First-principles data

DFT (r2SCAN) gives K₂Fe₄GeO₉ (C2, #5) a maximum local spin moment of 4.000 μB.

PBE+U gives Bi₄MnO₈ (P6₃mc, #186) a maximum local spin moment of 4.490 μB.

DFT (PBE) predicts that K₆Na₃MnSb₄ (P6₃/mmc, #194) has a maximum local spin moment of 3.700 μB.

PBE+U predicts that RbVRe₂O₈ (P3̄m1, #164) has a maximum local spin moment of 2.410 μB.

DFT (PBE) predicts that NiAs-type manganese(II) selenide (biaxial ε∥ = +1%, (0001) plane) has a maximum local spin moment of 3.957 μB, an E(ε) − E(0) of 0.941 meV/atom and a mean in-plane normal stress in the tension-positive convention of 1.073 GPa.

DFT (LDA) predicts that CdMnSe₂ (Pm, #6) (biaxial ε∥ = +2%, (100) plane) has a maximum local spin moment of 4.519 μB, an E(ε) − E(0) of 5.459 meV/atom and a mean in-plane normal stress in the tension-positive convention of 1.748 GPa.

DFT (PBE) predicts that FeRh6B3 (Cm) has a maximum local spin moment of 2.730 μB.

hybrid DFT (HSE06) gives Sr₂TiRuO₆ (P4/mmm, #123) a maximum local spin moment of 1.129 μB.

DFT (PBEsol) gives Fe₃Co₂O₅ (R3̄m, #166) (-1.5% axial strain in the [0001] direction) a maximum local spin moment of 3.479 μB.

HSEsol gives VCr2AlO6 (R3) (+2% biaxial strain in the (0001) plane) (remark: not the ground state) a maximum local spin moment of 2.528 μB.

DFT (r2SCAN) gives K₃CuCrO₄ (Cmcm, #63) a maximum local spin moment of 3.440 μB.

Experimentally, unstrained MnO2 (P42/mnm) has an ordered moment of 2.34 μB (for Mn). DFT (PBE) predicts that MnO₂ (manganese(IV) oxide) (P4₂nm, #102) (biaxial ε∥ = +1.5%, (001) plane) has a maximum local spin moment of 2.246 μB, an E(ε) − E(0) of 4.692 meV/atom and a mean in-plane normal stress in the tension-positive convention of 5.249 GPa.

DFT (LDA) gives full-Heusler Co₂CrSi a maximum local spin moment of 1.930 μB.

When unstrained Li2CuW2O8 (P-1) is measured, the ordered moment is 0.65 μB (for Cu, 1.5 K, neutron powder diffraction). DFT (LDA) gives Li₂CuW₂O₈ (P1̄, #2) (+3% axial strain in the [100] direction) a maximum local spin moment of 0.575 μB.

hybrid DFT (HSE06) gives HfCrN₂ (P3̄m1, #164) a maximum local spin moment of 2.514 μB.

DFT (PBE) gives Mn₅Ni₃Al₅ (R3m, #160) a maximum local spin moment of 2.690 μB.

Experiment gives unstrained MnGa4 (cubic PtHg4 type, Im-3m) an ordered moment of 0.8 μB (for Mn, 1.5 K, neutron powder diffraction). DFT (PBE) gives MnGa₄ (Im3̄m, #229) (-3% axial strain in the [111] direction) a maximum local spin moment of 1.146 μB, an E(ε) − E(0) of 8.337 meV/atom and a uniaxial tensile stress (negative in compression) of -5.310 GPa.

PBE+U gives BaV₂Ta₂O₉ (Cmc2₁, #36) a maximum local spin moment of 1.930 μB.

DFT (LDA) predicts that Cs₂NaFeF₆ (Fm3̄m, #225) has a maximum local spin moment of 3.890 μB.

HSEsol predicts that rutile vanadium(IV) oxide has a maximum local spin moment of 0.838 μB.

optB86b-vdW gives MnCd₂S₃ (I4̄m2, #119) a maximum local spin moment of 4.004 μB.

In the lab, Ba2CoMoO6 (Fm-3m) shows an ordered moment of 2 μB (for Co, 4 K, neutron diffraction). DFT (PBE) gives Ba₂CoMoO₆ (Fm3̄m, #225) (remark: doubtful) a maximum local spin moment of 2.605 μB.

In experiments on CaCoSi2O6 (C2/c), the ordered moment is 3.3 μB (for Co, neutron powder diffraction). DFT (r2SCAN) predicts that clinopyroxene CaCoSi₂O₆ has a maximum local spin moment of 2.707 μB.

Measurements on FeP (Pnma) find an ordered moment of 0.37 μB (for Fe, 4.2 K, Fe II site). DFT (PBE) gives MnP-type iron(III) phosphide (Pnma, #62) a maximum local spin moment of 0.603 μB.